First-principles data

TaP (tantalum phosphide) (space group I4$_1$md), -1.6% uniaxial strain parallel to [110] by B1WC → volume 15.2 Å³/atom
Ba$_3$SrNb$_2$O$_9$ (space group P$\bar{3}$m1), +3% uniaxial strain parallel to [11$\bar{2}$0] by GGA-PBEsol → volume 15.6 Å³/atom [experiment: unstrained Ba3SrNb2O9 (P63/mmc): volume 16.33 Å³/atom (diffraction)]